First-principles data

HSE06 run on Fe2BiSbO8 (space group Immm), +0.8% uniaxial strain along [100] finished: lowest ω_opt(Γ) (< 0 if imaginary) = 79.91 cm^-1
rSCAN run on antiperovskite Ca3SnO (space group Pm-3m), ε_biax = +1.5% in the (111) plane (remark: doubtful: the gap is so narrow that the bands may be crossed or inverted) finished: calculated energy gap = 0.1 eV
BLYP run on Sc2InSe (space group R-3m) finished: density of states within about 0.2 eV of the Fermi energy = 0.590 states/eV per atom, ⟨v_F⟩ = 3.619 10⁵ m/s
HSE06 run on ZrAgIn2 (space group P4/mmm) finished: incompressibility = 94 GPa
r2SCAN run on Ca2SeTe (space group R-3m) finished: volume = 29 Å³/atom
PBEsol+SOC run on CoPt2Ni (space group P-1) finished: density of states within about 0.4 eV of the Fermi energy = 1.287 states/eV per atom, max. atomic spin moment m_s = 1.850 Bohr magnetons, maximum absolute local orbital moment = 0.063 Bohr magnetons
PBEsol run on AlGa3Se4 (space group C2) (remark: without LO-TO splitting) finished: highest-frequency Γ mode without LO–TO splitting = 375 cm^-1
BEEF-vdW run on CsGeSb (space group P3m1) finished: lowest ω_opt(Γ) (< 0 if imaginary) = 53.75 cm^-1
vdW-DF3-opt1 run on Hf5Ru3 (space group P4/mmm) finished: density of states within about 0.2 eV of the Fermi energy = 0.663 states/eV per atom
r2SCAN run on V4W (space group R-3m) finished: density of states within about 0.2 eV of the Fermi energy = 1.373 states/eV per atom
LDA run on MgCu4P2 (space group P42/mnm) finished: density of states within about 0.4 eV of the Fermi energy = 0.167 states/eV per atom
r2SCAN run on SrCaTi2N4 (space group P4mm) finished: enthalpy of formation = -1.6 eV atom⁻¹
PBEsol run on Zr2Ru3PtSi3 (space group Amm2) finished: incompressibility = 222 GPa
PBEsol run on CaPdGa2Si (space group I4mm) finished: volume = 18 Å³/atom
MS0 run on GaAlB3N5 (space group R3m), +1.5% biaxial strain in the (0001) plane finished: calculated lowest direct bandgap = 4.015 eV
r2SCAN run on Mg3Zn2S3Se2 (space group Cm) finished: enthalpy of formation = -1.3 eV atom⁻¹
PBEsol run on MgCdSi2As4 (space group I-4), +2.4% uniaxial strain along [110], other dimensions held finished: ΔE vs. the undeformed cell = 4.486 meV atom⁻¹, uniaxial stress (tension positive) = 2.505 GPa
vdW-DF3-opt1 run on Sr4Ir4CdInSi2 (space group I4mm) finished: density of states within about 0.4 eV of the Fermi energy = 0.425 states/eV per atom
r2SCAN run on barium aluminum tantalate (Ba2AlTaO6) (space group Fm-3m), external pressure of 10 GPa finished: volume = 12 Å³/atom
PBEsol run on YRu2P2 (space group I4/mmm), sheared by +1.12% between the [100] and [001] axes (remark: without LO-TO splitting) finished: highest-frequency Γ mode without LO–TO splitting = 437 cm^-1
r2SCAN+SOC run on CsGaS2-mC16 finished: volume = 32 Å³/atom [measured: volume 30.83 Å³/atom (diffraction)]
LDA run on AlB4P3As2 (space group R3m), external pressure of 6 GPa finished: calculated energy gap = 0.0 eV
MS-PBEl run on LaSc2Ga2 (space group I4/mmm) finished: volume = 24 Å³/atom
r2SCAN run on CaTi2O5 (space group C2) (remark: without LO-TO splitting) finished: highest-frequency Γ mode without LO–TO splitting = 850 cm^-1